First-principles data

MnIr2Sn4 in R-3m was studied in MACE-MPA-0 (machine-learned potential) (remark: not the ground state), where its Voigt–Reuss–Hill shear modulus equals 19.31 GPa, its Young's modulus E in the Hill approximation equals 54.40 GPa, its elastic constant C11 equals 128.9 GPa, its elastic constant C12 equals 99.28 GPa, its elastic constant C13 equals 81.85 GPa and its elastic constant C33 equals 115.9 GPa.
Ni3CoFe in R3m (at 8 GPa) was studied in PBEsol, where its volume per atom equals 10 Å³ per atom.
Within mBEEF, TiAu3 in Pm-3m is found to have a net magnetic moment μ of 0.5 μB/atom.
Within rMS-RPBEl, Al5FeHf in P4/mmm (-3.6% biaxial strain in the (110) plane) (remark: doubtful: the average over energy may be far from the value at the Fermi level itself, and can even change the other way) is found to have a density of states within about 0.2 eV of the Fermi energy of 0.380 states/eV per atom.
Within r2SCAN, MgZn4S2Se3 in R3m is found to have a volume per atom of 22 Å³ per atom.
Ga2InBSb4 in R3m (at 4 GPa) was studied in rev-vdW-DF2, where its density of states within about 0.2 eV of the Fermi energy equals 0.086 states/eV per atom.
Pd2Mo3 in I4/mmm was studied in HSE06, where its computed E_gap equals 0.0 eV.
Nb2Ta2SiC2 in R3m (+2.4% biaxial strain in the (0001) plane) was studied in r2SCAN, where its computed E_gap equals 0.0 eV.
Within PET-OMat-S (machine-learned potential), SnNiRhCeSb in P4/nmm (remark: without LO-TO splitting) is found to have a highest-frequency Γ mode without LO–TO splitting of 261 1/cm.
GaZn2Ni in P63/mmc was studied in PET-OMat-S (machine-learned potential) (remark: without LO-TO splitting), where its highest-frequency Γ mode without LO–TO splitting equals 244 1/cm.
Mn3BeTe4 in P-4m2 (+1.5% uniaxial strain along [110]) was studied in HSE06, where its maximum site-projected spin moment equals 4.471 μB.
Within HSE06+D3, CO2 in Pbcn (at 1 GPa) is found to have an electron effective mass m* of 0.71 m_e.
MnFe3PtNi3 in Cm (+3.6% shear strain between [010] and [001]) was studied in HSE06 (remark: not the ground state), where its density of states within about 0.2 eV of the Fermi energy equals 0.341 states/eV per atom, its electron spin polarization in an energy window around EF equals -42.38 % and its maximum site-projected spin moment equals 3.867 μB.
VBAsO in P4/nmm was studied in PBEsol, where its density of states within about 0.2 eV of the Fermi energy equals 0.449 states/eV per atom, its electron spin polarization in an energy window around EF equals 66.66 % and its maximum site-projected spin moment equals 2.186 μB.
Within PET-OMat-S (machine-learned potential), In2Al2N3Sb in R3m is found to have a minimum optical phonon frequency ω_min at the Γ point (imaginary modes negative) of 25.94 1/cm.
Within HSE06, RuAg3Cu4 in P2/m is found to have a computed E_gap of 0.0 eV.
AlInScMg in Pmmm was studied in PET-OMAD-S (machine-learned potential), where its volume per atom equals 20 Å³ per atom.
Within r2SCAN, Mg2Cd5Te7 in R3m is found to have a directionally averaged hole effective mass (harmonic mean) of 0.306 m_e.
Within r2SCAN, KHF2 in P63/mmc is found to have an elastic constant C44 of 1.38 GPa and a longitudinal sound speed in the polycrystalline material of 3.961 km/s.
Within CHGNet 0.3.0 (machine-learned potential), CoGaF6 in R-3 (-0.75% uniaxial strain along [0001]) is found to have an energy relative to the unstrained structure of 0.075 meV per atom and a uniaxial stress σ (positive in tension) of -0.304 GPa.
BiScCa2O6 in Fm-3m was studied in RS-DDH, where its computed direct band gap equals 4.627 eV.
Within PBEsol, Cd5S3Te2 in Imm2 (+1.5% biaxial strain in the (010) plane) is found to have a volume per atom of 29 Å³ per atom.
Measurements on C10H3Br2Cl2IN2 (P1) at ambient pressure find a volume of 16.71 Å³/atom (110 K, diffraction). C10H3Br2Cl2IN2 in P1 (at 2 GPa) was studied in HSE06+D3, where its volume per atom equals 15 Å³ per atom.
Within HSE06, Sr2Cs4Cl4IBr3 in Amm2 is found to have a computed E_gap of 5.3 eV.